Simulation summary

compound; space group; case; theory; remark; volume [Å³ per atom]; measured
SrAl2S4; I422; -; PET-MAD-S 1.6 (machine-learned potential); -; 24; -
tetragonal perovskite strontium tin oxide; -; ε_biax = -3% in the (001) plane; rigid-ion Morse (force field); -; 13; unstrained SrSnO3 (Pnma): volume = 13.13 Å³/atom (diffraction)
FeTe; Fm-3m; -; WC; not the ground state; 20; FeTe (P63/mmc): volume = 17.67 Å³/atom (diffraction)
MnCo7; Im-3m; -; hybrid DFT (HSE06); -; 12; -